Calculated properties

B1 PbSe was studied in HSE, where its isotropic shear modulus equals 30.1 GPa, its isotropic Young's modulus equals 75.6 GPa, its isotropic Poisson's ratio equals 0.254, its elastic constant C11 equals 128 GPa, its elastic constant C12 equals 13.2 GPa and its elastic constant C13 equals 13.2 GPa. Experiment gives PbSe (Fm-3m) a shear modulus of 25.3 GPa (300 K, from measured sound speeds, ultrasonic pulse-echo), a Young's modulus of 65.2 GPa (300 K, from measured sound speeds, ultrasonic pulse-echo), a Poisson's ratio of 0.27 (polycrystal, PECS sintered), a C11 of 123.7 GPa (300 K) and a C12 of 19.3 GPa (300 K). Within AM05, Ba₂NiWO₆ (space group Fm-3m, cubic) (remark: in its own antiferromagnetic order) is found to have a magnetic moment of 0.0 μB/atom. Ba₃Bi₂TeO₉ (space group P-3c1, trigonal) was studied in vdW-DF2, where its computed band gap equals 2.0 eV. Ca₅(BO₃)₃F (space group Cm, monoclinic) was studied in vdW-DF-cx, where its volume equals 13 Å³/atom. In the lab, it shows a volume of 12.59 Å³/atom (diffraction). C15 HfMo₂ was studied in HSE06+D3, where its volume equals 17 Å³/atom. Measurements on it find a volume of 18.13 Å³/atom (diffraction). Pb₄V₂O₄(Se₂O₅)(SeO₃)₄ (space group Fdd2, orthorhombic) was studied in B3LYP, where its volume equals 17 Å³/atom. In the lab, it shows a volume of 15.07 Å³/atom (296 K, diffraction). Within HSE06+D3, rhombohedral BiFeO₃ (space group R3c, rhombohedral) is found to have a volume of 12 Å³/atom. Experimentally, it has a volume of 12.48 Å³/atom (diffraction). Within r2SCAN0, NaCl-type SmS (4f electrons treated as valence) is found to have a volume of 27 Å³/atom. As measured, it has a volume of 23.15 Å³/atom (diffraction). Within BLYP, Rb(H2SeO3)(HSeO3) (space group P212121) is found to have a computed least direct gap of 4.06 eV. In experiments on it, the optical gap is 4.84 eV (single crystal, 293 K, optical absorption edge). pyrope garnet Mg₃Al₂Si₃O₁₂ was studied in LAK (remark: without LO-TO splitting), where its highest zone-center phonon equals 1071 cm-1. KAg2SbS3 (space group P-1) was studied in BLYP, where its volume equals 28 Å³/atom. In the lab, it shows a volume of 24.70 Å³/atom (293 K, diffraction). Within HSE, Cs₂HfF₆ (space group P-3m1, trigonal) (remark: the highest of several in any direction) is found to have a LO phonon at Γ of 526 cm⁻¹. Within r2SCAN0, Rh2S3 (space group Pbcn) is found to have a formation energy of -0.8 eV/atom. Measurements on Rh2S3 (Pbcn) find a formation enthalpy of -243 kJ/mol (orthorhombic, 298 K). Within HSEsol, CsSbS2 (space group P21/c) is found to have a lattice constant a of 7.569 Å, a lattice constant b of 9.814 Å, a lattice constant c of 7.012 Å and a cell angle β of 101.59 degrees. In experiments on it, a = 7.715, c = 7.059 Å (structure determination, on the paper's own axes). Within revPBE+D3, zircon-type YAsO₄ is found to have a lattice constant a of 7.080 Å and a lattice constant c of 6.339 Å. Measurements on it find a = 7.046, c = 6.289 Å (single crystal, single-crystal X-ray diffraction). Within r²SCAN, BaFeSi₄O₁₀ (space group P4/ncc, tetragonal) is found to have an isotropic shear modulus of 28.8 GPa, an isotropic Young's modulus of 78.1 GPa, an isotropic Poisson's ratio of 0.356, an elastic constant C11 of 168 GPa, an elastic constant C12 of 97.4 GPa and an elastic constant C13 of 61.0 GPa.